DFT results

- hexagonal close-packed La: optB88-vdW mean atomic volume 36.6 Å³ per atom [observed: La (Fm-3m): volume 37.30 Å³/atom (diffraction)]
- Al3 Cu1 Pt1 in P3m1, +1% isotropic strain within the (0001) plane: DFT (PBE) lowest ω_opt(Γ) (< 0 if imaginary) 100.8 cm^-1